First-principles data

* YSc2GaN4 (Cm): DFT (PBEsol) average volume per atom 11.6 Å3/atom
* Se (selenium) (P3_121), +2% biaxial strain in the (0001) plane: vdW-DF2 average volume per atom 32.0 Å3/atom [experimental value: unstrained Se (P3121): volume 27.26 Å³/atom (diffraction)]
* Cu2Tl2SSe3 (C2): DFT-LDA average volume per atom 23.5 Å3/atom
* MoAs (molybdenum monoarsenide) (I4_1md): PET-OMAD-S (machine-learned potential) average volume per atom 15.9 Å3/atom
* Ge8Si7C (Cm), at 4 GPa: MS2 average volume per atom 19.1 Å3/atom
* VNbO4 (I-4m2): DFT (PBE) average volume per atom 12.4 Å3/atom
* NiRu2 (Fm-3m): r2SCAN meta-GGA average volume per atom 14.3 Å3/atom
* Ga5InP6 (P3m1): PET-MAD-S 1.6 (machine-learned potential) average volume per atom 21.1 Å3/atom
* Ta2SiGe3 (Amm2): PET-OMat-S (machine-learned potential) average volume per atom 16.1 Å3/atom
* Ni2P2Y (I4/mmm): PET-MAD-S 1.6 (machine-learned potential) average volume per atom 14.0 Å3/atom
* NaMgF3 (Pm-3m): DFT (PBE) average volume per atom 12.3 Å3/atom [experimental value: NaMgF3 (Pnma): volume 11.16 Å³/atom (100 K, diffraction)]
* Ir2Cu3Al3 (P-6m2): SevenNet-l3i5 (machine-learned potential) average volume per atom 14.9 Å3/atom
* Cu2O6PbSi (R3): DFT (PBEsol) average volume per atom 10.3 Å3/atom
* Pb2HfTiO6 (P4mm): DFT (PBEsol) average volume per atom 13.2 Å3/atom
* α-copper indium diselenide, -0.75% biaxial strain in the (001) plane: SevenNet-0 (machine-learned potential) average volume per atom 25.3 Å3/atom [experimental value: unstrained CuInSe2 (I-42d): volume 24.30 Å³/atom (293 K, diffraction)]
* Ga2NP (P3m1): MACE-MPA-0 (machine-learned potential) average volume per atom 16.1 Å3/atom
* O6Si2Ti (C2), +1% uniaxial strain along [010]: MACE-MPA-0 (machine-learned potential) average volume per atom 15.3 Å3/atom
* HfTiN2 (P-6m2): rSCAN average volume per atom 10.5 Å3/atom
* ordered In0.5Al0.5Sb (P-4m2): PBE+D3(BJ) average volume per atom 32.2 Å3/atom
* C8Si7Ta (P3m1): PET-OMAD-S (machine-learned potential) average volume per atom 10.8 Å3/atom
* Au4GeIn (P-6m2): PET-OMat-S (machine-learned potential) average volume per atom 19.2 Å3/atom
* CPb2SeTe5 (P3m1): rev-vdW-DF2 average volume per atom 28.7 Å3/atom
* ScNi6AsP3 (P-6m2), -2.4% uniaxial strain along [0001]: PET-OMAD-S (machine-learned potential) average volume per atom 12.0 Å3/atom
* Si2TiV (Pmm2): r2SCAN meta-GGA average volume per atom 13.6 Å3/atom